Computed values

Formula & Space group & System & Method & Volume [Å³ per atom] & expt. \\
\hline
BiAlO3 & R3m & - & SevenNet-0+D3(BJ) (machine-learned potential) & 13.1 & - \\
cobalt & Im-3m & - & r2SCAN & 11.0 & Co (Fm-3m): volume 11.13 Å³/atom (diffraction) \\
zinc-blende tantalum carbide & - & - & LAK & 14.3 & TaC (Fm-3m): volume 11.04 Å³/atom (diffraction) \\
TiSiN2O & Cc & uniaxial [001] strain of -1% & PBEsol & 14.0 & - \\
paraguanajuatite (bismuth(III) selenide) & - & - & LDA & 27.3 & volume 28.38 Å³/atom (diffraction) \\
Hf2Ru5N7 & C2/m & - & PET-OMAD-S (machine-learned potential) & 9.9 & - \\
MgZnO2 & P3m1 & -1% (10-10) biaxial strain & rigid-ion Morse (force field) & 9.2 & - \\
Hg2CdTe3 & C2 & - & PET-MAD-S 1.6 (machine-learned potential) & 33.2 & - \\